DFT results

| compound | symmetry | case | method | remark | result | expt. |
|---|---|---|---|---|---|---|
| hexagonal NbCoP | P-62m, no. 189 | (10-10) surface plane, 20.8 Å thick | r²SCAN | - | WF 3.8 eV | - |
| tetragonal Zr3S | I-4, no. 82 | - | GGA-PBEsol | - | average volume per atom 19 Å³ per atom | - |
| orthorhombic Ru2Ni3Al5 | Cmmm, no. 65 | - | revTPSS | - | density of states within about 0.4 eV of the Fermi energy 0.433 states/eV per atom | - |
| Nb2GaC MAX phase | P63/mmc | As substituting for Ga, 1 in 8 | rMS-RPBEl | - | density of states within about 0.4 eV of the Fermi energy 0.424 states/eV per atom | - |
| monoclinic LaN2 | C2/c, no. 15 | (010) surface plane, 6.1 Å thick | HSE | - | computed energy band gap 0.0 eV | - |
| monoclinic MnZn11Ga | Cm, no. 8 | - | MACE-MPA-0 (machine-learned potential) | - | highest zone-center phonon frequency of the computed cell 213.7 1/cm | - |
| monoclinic tungsten trioxide (WO3) | Cc, no. 9 | - | CHGNet 0.3.0 (machine-learned potential) | doubtful | average volume per atom 15 Å³ per atom | WO3 (P21/c): volume 13.24 Å³/atom (diffraction) |
| tetragonal ordered GaAs0.75Sb0.25 | I-42m, no. 121 | neutral point defect v_Sb, supercell size: 40 atoms, reference: pure elements | r²SCAN | - | E_form 3.5 eV | - |